Computed values

Task: estimate the r²SCAN result for PbTiS2 (R-3m).
Answer: volume 22.5 Å³/atom

Q: What does r²SCAN give for orthorhombic zirconium tin sulfide (ZrSnS₃) (Pnma)?
A: The volume is 25.0 Å³/atom.
In the lab, it shows a volume of 23.63 Å³/atom (295 K, diffraction).

Task: estimate the r²SCAN result for hexagonal Ba₆SnSbN₂ (P6̄m2).
Answer: volume 33.8 Å³/atom

Q: What does HSE06+D3 give for rhombohedral Bi₂Te₂S (R3̄m)?
A: The volume is 29.5 Å³/atom.
Measurements on it find a volume of 32.29 Å³/atom (diffraction).